DFT results

Task: estimate the r²SCAN+SOC result for ZrCrSi4C6 [Pmm2].
Answer: net magnetic moment 0.2 μB/atom

Task: estimate the PBEsol result for Ag7Si2 [P-3m1, trigonal].
Answer: volume 16 Å³/atom

Task: estimate the r2SCAN result for KHg2Cl5 [Immm].
Answer: mean electron effective mass 0.33 m_e

Task: estimate the MACE-MPA-0 (machine-learned potential) result for AlSiSb [P3m1, trigonal] (under biaxial strain of +3% in the (11-20) plane).
Answer: volume 28 Å³/atom

Q: What does MACE-MPA-0 (machine-learned potential) give for Ni3ZrGe4 [Pm, monoclinic] (remark: without LO-TO splitting)?
A: The highest zone-center phonon frequency is 252 cm-1.

In the lab, TaYN2O (alloy, Pnma) at ambient pressure shows a band gap of 2.1 eV (diffuse reflectance).
Task: estimate the revPBE0 result for TaYN2O [Pmc2_1, orthorhombic] (under 20 GPa pressure).
Answer: calculated band gap 2.5 eV

Q: What does SevenNet-l3i5 (machine-learned potential) give for GeRhF6 [R-3]?
A: The lowest optical phonon at the zone centre (negative if imaginary) is 138.3 cm⁻¹.

Task: estimate the vdW-DF-cx result for Cu2AgSc2 [I4/mmm, tetragonal] (remark: doubtful: it includes the strain energy of another functional's geometry).
Answer: formation energy -0.3 eV/atom